DFT results

double perovskite Sr₂CuOsO₆
functional: DFT (r2SCAN)
elastic tensor component C11: 256 GPa
elastic tensor component C12: 88.5 GPa
elastic tensor component C13: 106 GPa
elastic tensor component C33: 157 GPa
elastic tensor component C44: 43.2 GPa
elastic tensor component C66: 62.4 GPa

MgS (P42/mnm)
functional: DFT (r2SCAN)
atomic volume: 23.6 Å^3/atom
experiment: MgS (Fm-3m): volume = 17.61 Å³/atom (diffraction)